Compound	Symmetry	Case	Method	Remark	Result	measured
In2PAs	#115	-3% (001) biaxial strain	PBE	-	lattice parameter along the a axis 4.163 Å; unit-cell edge length c 6.262 Å; theoretical density 5.134 g/cm^3; avg. NN distance rNN 2.589 Å; shortest In nearest-neighbour distance 2.573 Å; maximum first-shell bond length around indium 2.637 Å	-
Hf2Si2PI	#99	-	PBE	-	lattice parameter along the a axis 3.583 Å; unit-cell edge length c 9.365 Å; theoretical density 7.888 g/cm^3; avg. NN distance rNN 2.685 Å	-
TiCu3O4	#10	at 4.5 gigapascals	r²SCAN	-	lattice parameter along the a axis 5.326 Å; lattice parameter b 2.932 Å; unit-cell edge length c 5.994 Å; theoretical density 5.653 g/cm^3; avg. NN distance rNN 1.857 Å; shortest O nearest-neighbour distance 1.788 Å	-
Li2TaNbO6	#146	+2.25% (0001) biaxial strain	PBE	-	lattice parameter along the a axis 5.305 Å; unit-cell edge length c 13.80 Å; theoretical density 5.684 g/cm^3; avg. NN distance rNN 1.960 Å; shortest O nearest-neighbour distance 1.905 Å; maximum first-shell bond length around oxygen 2.324 Å	-
Ba2TiSnO6	#123	-1% (110) biaxial strain	LDA	-	lattice parameter along the a axis 4.026 Å; unit-cell edge length c 7.952 Å; theoretical density 6.922 g/cm^3; avg. NN distance rNN 2.139 Å; shortest Ti nearest-neighbour distance 1.914 Å; maximum first-shell bond length around titanium 2.013 Å	-
Co3Pd	#44	ferromagnetic	PBEsol	-	lattice parameter along the a axis 2.575 Å; lattice parameter b 8.217 Å; unit-cell edge length c 4.407 Å; theoretical density 10.09 g/cm^3; avg. NN distance rNN 2.490 Å	-
beta-GaS	#194	uniaxial strain ε = -0.75% along [1-100]	PBE+D3(BJ)	-	lattice parameter along the a axis 3.568 Å; unit-cell edge length c 15.44 Å; theoretical density 3.953 g/cm^3; avg. NN distance rNN 2.334 Å; shortest S nearest-neighbour distance 2.334 Å; maximum first-shell bond length around sulfur 2.339 Å	unstrained GaS (hexagonal (lamellar), P63/mmc): density = 3.86 g/cm³; unstrained GaS (α, hexagonal, P63/mmc): a = 3.59, c = 15.44 Å
anatase-type SnO2	#141	uniaxial strain ε = +2% along [001]	LDA	-	lattice parameter along the a axis 3.954 Å; unit-cell edge length c 10.41 Å; theoretical density 6.148 g/cm^3; avg. NN distance rNN 2.042 Å; shortest O nearest-neighbour distance 2.042 Å; maximum first-shell bond length around oxygen 2.091 Å	unstrained SnO2 (cassiterite, P42/mnm): density = 7 g/cm³ (synthetic)
magnetite (Fe3O4)	-	-	PBE	not the ground state	lattice parameter along the a axis 8.517 Å; theoretical density 4.978 g/cm^3; avg. NN distance rNN 1.976 Å; shortest Fe nearest-neighbour distance 1.936 Å; maximum first-shell bond length around iron 2.078 Å	a = 8.39 Å (spinel, 298 K), density = 5.17 g/cm³ (cubic, 298 K)
YNi2Si2	#139	-	PBEsol	-	lattice parameter along the a axis 3.926 Å; unit-cell edge length c 9.443 Å; theoretical density 5.989 g/cm^3; avg. NN distance rNN 2.428 Å; shortest Y nearest-neighbour distance 3.026 Å; maximum first-shell bond length around yttrium 3.070 Å	a = 3.963, c = 9.544 Å (powder X-ray diffraction)
Ba2ZrTiO6	#123	-	LDA	-	lattice parameter along the a axis 4.064 Å; unit-cell edge length c 8.059 Å; theoretical density 6.359 g/cm^3; avg. NN distance rNN 2.152 Å; shortest Zr nearest-neighbour distance 2.032 Å; maximum first-shell bond length around zirconium 2.110 Å	-
Co2NiCu	#160	+0.8% (10-10) biaxial strain	PBEsol	-	lattice parameter along the a axis 2.453 Å; unit-cell edge length c 24.45 Å; theoretical density 9.322 g/cm^3; avg. NN distance rNN 2.431 Å; shortest Ni nearest-neighbour distance 2.453 Å; maximum first-shell bond length around nickel 2.522 Å	-
SnGe	#119	-	PBE	-	lattice parameter along the a axis 5.537 Å; unit-cell edge length c 3.100 Å; theoretical density 6.686 g/cm^3; avg. NN distance rNN 2.875 Å; shortest Sn nearest-neighbour distance 2.875 Å; maximum first-shell bond length around tin 3.100 Å	-
SrCa3Cr4O12	#6	-	PBE+U	-	lattice parameter along the a axis 5.419 Å; lattice parameter b 7.573 Å; unit-cell edge length c 5.420 Å; ∠(a, c) of the conventional cell 90.10 deg	-
NbSbO5	#9	-1.6% (001) biaxial strain	PBE	-	lattice parameter along the a axis 12.87 Å; lattice parameter b 4.804 Å; unit-cell edge length c 5.572 Å; theoretical density 5.827 g/cm^3; avg. NN distance rNN 1.921 Å; shortest Sb nearest-neighbour distance 1.947 Å	-
PbSn4SeTe4	#139	-1% (001) biaxial strain	PBEsol	-	lattice parameter along the a axis 4.375 Å; unit-cell edge length c 31.32 Å; theoretical density 7.046 g/cm^3; avg. NN distance rNN 3.062 Å; shortest Se nearest-neighbour distance 2.981 Å; maximum first-shell bond length around selenium 3.093 Å	-
SnGe4STe4	R3m	+1.5% biaxial strain in the (11-20) plane	rev-vdW-DF2	-	lattice parameter along the a axis 4.231 Å; unit-cell edge length c 54.18 Å; theoretical density 5.707 g/cm^3; avg. NN distance rNN 2.828 Å; shortest S nearest-neighbour distance 2.746 Å; maximum first-shell bond length around sulfur 3.149 Å	-
La2FeAlO6	#123	-	PBE	-	lattice parameter along the a axis 5.419 Å; unit-cell edge length c 3.790 Å; theoretical density 6.814 g/cm^3; avg. NN distance rNN 2.055 Å	-
Ta5NbN3	Cm	-	r²SCAN	-	lattice parameter along the a axis 5.290 Å; lattice parameter b 9.191 Å; unit-cell edge length c 4.944 Å; theoretical density 14.36 g/cm^3; avg. NN distance rNN 2.149 Å; ∠(a, c) of the conventional cell 90.03 deg	-
In2Al3N5	#160	-	PBEsol	-	lattice parameter along the a axis 3.258 Å; unit-cell edge length c 40.46 Å; theoretical density 5.099 g/cm^3; avg. NN distance rNN 1.932 Å; shortest Al nearest-neighbour distance 1.859 Å; maximum first-shell bond length around aluminum 1.972 Å	-
Ge4S2SeTe	#6	-	rev-vdW-DF2	-	lattice parameter along the a axis 4.452 Å; lattice parameter b 3.866 Å; unit-cell edge length c 11.00 Å; theoretical density 4.922 g/cm^3; avg. NN distance rNN 2.505 Å; ∠(a, c) of the conventional cell 90.32 deg	-
α-cristobalite SiO2	-	-	PBEsol	-	lattice parameter along the a axis 5.046 Å; unit-cell edge length c 7.036 Å; theoretical density 2.228 g/cm^3; avg. NN distance rNN 1.620 Å; shortest Si nearest-neighbour distance 1.620 Å; maximum first-shell bond length around silicon 1.620 Å	a = 4.978, c = 6.948 Å (α-cristobalite), density = 2.26 g/cm³ (cristobalite, X-ray density, phase in fly ash sintered at 1200 C, X-ray diffraction)
MoSeTe	P63mc	-	rev-vdW-DF2	-	lattice parameter along the a axis 3.425 Å; unit-cell edge length c 13.53 Å; theoretical density 7.309 g/cm^3; avg. NN distance rNN 2.612 Å; shortest Se nearest-neighbour distance 2.552 Å; maximum first-shell bond length around selenium 2.552 Å	-
Ba2MnSnO6	#164	uniaxial strain ε = -1% along [0001]	PBE	-	lattice parameter along the a axis 5.902 Å; unit-cell edge length c 5.221 Å; theoretical density 5.738 g/cm^3; avg. NN distance rNN 2.135 Å; shortest Sn nearest-neighbour distance 2.098 Å; maximum first-shell bond length around tin 2.098 Å	-
ZrV4Nb3N8	#160	at 10 gigapascals	LDA	-	lattice parameter along the a axis 2.965 Å; unit-cell edge length c 57.95 Å; theoretical density 7.744 g/cm^3; avg. NN distance rNN 2.069 Å; avg. NN distance at the V site (6 neighbors) 2.034 Å	-
hexagonal CuSe	-	+3% (0001) biaxial strain	PBEsol	-	lattice parameter along the a axis 4.079 Å; unit-cell edge length c 16.98 Å; theoretical density 5.804 g/cm^3; avg. NN distance rNN 2.400 Å; shortest Cu nearest-neighbour distance 2.355 Å; maximum first-shell bond length around copper 2.438 Å	unstrained CuSe (covellite type (B18), P63/mmc): a = 3.94, c = 17.25 Å; unstrained CuSe (klockmannite, P63/mmc): density = 6.12 g/cm³ (from lattice constants, X-ray)
W2GeSi3	#8	-	PBE	-	lattice parameter along the a axis 8.612 Å; lattice parameter b 3.259 Å; unit-cell edge length c 6.525 Å; theoretical density 10.28 g/cm^3; avg. NN distance rNN 2.622 Å; ∠(a, c) of the conventional cell 112.2 deg	-
rock-salt SrSe	#225	-	PBEsol	-	lattice parameter along the a axis 6.208 Å; theoretical density 4.625 g/cm^3; avg. NN distance rNN 3.104 Å	a = 6.246 Å (rock salt), density = 4.54 g/cm³
Mn2PAsS6	-	2D sheet	PBE	-	lattice parameter along the a axis 5.985 Å; avg. NN distance rNN 2.203 Å; thickness t measured between outermost atomic centres 3.106 Å	-
ZrNbCN	R3m	+2% biaxial strain in the (0001) plane	PBEsol	-	lattice parameter along the a axis 3.249 Å; unit-cell edge length c 15.43 Å; theoretical density 7.418 g/cm^3; avg. NN distance rNN 2.254 Å; shortest Zr nearest-neighbour distance 2.293 Å; maximum first-shell bond length around zirconium 2.309 Å	-
SrPb	#63	-	r²SCAN	-	lattice parameter along the a axis 5.115 Å; lattice parameter b 12.22 Å; unit-cell edge length c 4.680 Å; theoretical density 6.693 g/cm^3; avg. NN distance rNN 3.291 Å	a = 5.018, b = 12.23, c = 4.648 Å (diffraction, on the paper's own axes)
MoO2Br2	#9	-	rev-vdW-DF2	-	lattice parameter along the a axis 15.54 Å; lattice parameter b 3.908 Å; unit-cell edge length c 7.650 Å; theoretical density 4.243 g/cm^3; avg. NN distance rNN 2.039 Å; ∠(a, c) of the conventional cell 104.1 deg	a = 15.223, b = 3.906, c = 7.711 Å (295 K, on the paper's own axes)